Simulation summary

[PBEsol] Cd3Hg3Zn2Se8 (Cmm2, no. 35), (001) plane strained biaxially by +0.8%: volume per atom = 26.9 Å³/atom
[PBEsol] Cs2CuScCl6 (P-3m1, no. 164), (11-20) plane strained biaxially by -1.5%: (11-20) out-of-plane strain = 1.111 %
[AM05] ThGeTe (I4/mmm): ΔHf = -1.01 eV atom⁻¹
[WC] Mn5CdSe (P4/mmm, no. 123): density of states within about 0.4 eV of the Fermi energy = 0.801 states/eV per atom, largest atomic spin magnetic moment = 3.054 Bohr magnetons
[LDA] WMoS2Se2 (P3m1, no. 156): computed E_gap = 0.56 eV [lab value: WMoS2Se2 (alloy, P63/mmc): optical gap 1.74 eV (nanostructure, UV-Vis absorbance)]
[PBE] NbCrCSi (R3m, no. 160), 6 GPa: lattice parameter along the a axis = 2.969 Å, unit-cell parameter c = 19.14 Å, calculated density = 6.307 g/cm3, average distance from each atom to its closest neighbor = 2.166 Å, ⟨d⟩ from the Nb site to its 3 NNs = 2.170 Å
[HSE06] GeSSe, ultrathin sheet, using the SnSSe cell parameters: computed E_gap = 1.18 eV
[PBE+D3(BJ)] SnC (tin carbide) (P6_3/mmc, no. 194): calculated density = 4.843 g/cm3, average distance from each atom to its closest neighbor = 2.071 Å, lattice parameter along the a axis = 3.587 Å, ⟨d⟩ from the Sn site to its 3 NNs = 2.071 Å
[r2SCAN] BaSrMn2O6 (P-6m2), +2.4% uniaxial strain along [1-100], other dimensions held (remark: not the ground state): average distance from each atom to its closest neighbor = 2.083 Å, smallest first-neighbour distance of manganese = 1.901 Å, d_max from Mn to its first coordination shell = 1.907 Å
[PET-MAD-S 1.6 (machine-learned potential)] K2PdF4 (potassium tetrafluoropalladate(II)) (P4/mmm, no. 123): volume per atom = 18.1 Å³/atom
[r2SCAN] TiTaB2 (R-3m): density of states within about 0.2 eV of the Fermi energy = 0.336 states/eV per atom, average vF = 7.273 10⁵ m/s
[AM05] Au2ZnSnSe4 (Aem2, no. 39): density of states within about 0.4 eV of the Fermi energy = 0.289 states/eV per atom
[r²SCAN+rVV10] Ba2FeMoSe6 (I4/m, no. 87): total magnetic moment per atom = 0.55 μB per atom
[PBEsol] γ-TiAl (P4/mmm) (remark: without LO-TO splitting): maximum zone-center phonon frequency (no LO-TO splitting) = 312 cm-1
[GFN1-xTB (tight binding)] HfSi4C3Ge2 (I-4m2, no. 119) (remark: doubtful: it relaxed to a cell whose proportions differ from the given one's by over 8%): K0 = 130 GPa
[SevenNet-0 (machine-learned potential)] HfZr4C2P3 (R-3m, no. 166): K0 = 150 GPa